trigonal HfZrNbN$_{3}$ in P$\bar{3}$m1 by HSE → computed band gap 0.00 eV
zinc blende ZnTe by HSE06@PBE → computed band gap 1.90 eV; vs measured: band gap = 2.25 eV (sphalerite, at Γ)
W$_{2}$S$_{3}$Se, sheet by GFN1-xTB (tight binding) → computed band gap 2.14 eV
ScInN2 in C2/m, +3% biaxial strain in the (001) plane by GGA-PBEsol → computed band gap 0.98 eV
CuAu-ordered InGaP2 in P-4m2, +1% biaxial strain in the (001) plane by HSE06@PBE → computed band gap 1.43 eV; vs measured: unstrained InGaP2 (alloy, F-43m): band gap = 1.9 eV (295 K)
orthorhombic InAlPAs in Pmm2, (001) in-plane biaxial strain of -3% by PBE0@PBE → computed band gap 2.20 eV
hexagonal SrIn$_{2}$As$_{2}$ in P6$_{3}$/mmc by HSE → computed band gap 0.17 eV
tetragonal PZT 50/50 (Pb$_{2}$ZrTiO$_{6}$) in P4mm, (100) in-plane biaxial strain of -1.2% by GGA-PBE → computed band gap 1.79 eV
cubic Sr$_{2}$HfSnO$_{6}$ in Fm$\bar{3}$m, P = 3 GPa by HSE06@PBE → computed band gap 6.00 eV
MoPt in P-6m2, on the lattice of MoRu by GGA-PBE → computed band gap 0.00 eV
HfTiO4 in Pc, -0.8% biaxial strain in the (001) plane by HSE → computed band gap 4.65 eV; vs measured: HfTiO4 (orthorhombic, Pbcn): optical gap = 3.42 eV (film, annealed, indirect allowed transition, XPS Hf:Ti 0.38:0.62, optical absorption)
cubic strontium titanate, +0.8% uniaxial deformation along [110] by HSE → computed band gap 3.24 eV; vs measured: unstrained SrTiO3 (Pm-3m): band gap = 3.2 eV (powder, photoelectrochemical photocurrent spectrum)
tetragonal Fe$_{3}$Pd$_{4}$Pt in I4/mmm, fixed Fe$_{3}$Co$_{4}$Pt cell by LDA → computed band gap 0.00 eV
orthorhombic tantalum pentoxide (Ta$_{2}$O$_{5}$) in Pmmn, (001) in-plane biaxial strain of -2.4% by GGA-PBEsol → computed band gap 2.56 eV; vs measured: unstrained Ta2O5 (Amm2): band gap = 4.0 eV (powder, diffuse reflectance)
tetragonal BaSnO$_{2}$ in P4mm, (001) in-plane biaxial strain of -0.75% by HSE03 → computed band gap 1.46 eV
monoclinic Ga$_{3}$Al$_{3}$As$_{2}$Sb$_{4}$ in Cm by GGA-PBE → computed band gap 0.43 eV